Computed values

rev-vdW-DF2 predicts that Hf3S4Se2 in P3m1 has a volume per atom of 22.9 Å³/atom.

In experiments on BaZr0.5Sn0.5O3 (alloy, Pm-3m), the band gap is 4.2 eV (UV-vis diffuse reflectance at room temperature). r2SCAN gives Ba2ZrSnO6 in Fm-3m a calculated band gap of 4.77 eV.